DFT results

SnGeSe₂ (#160) / PET-OMAD-S (machine-learned potential) / lowest optical phonon at the zone centre (negative if imaginary): 40.02 cm⁻¹
InAlP₂ (#26) / PBEsol / lowest optical phonon at the zone centre (negative if imaginary): 52.56 cm⁻¹ / mean electronic relative permittivity: 9.438 / long-wavelength refractive index (mean over directions): 3.072 [experimental value: InAlP2 (alloy, F-43m): refractive index = 2.9251 (film, at 1735.21 nm, spectroscopic ellipsometry at 1.735 µm)]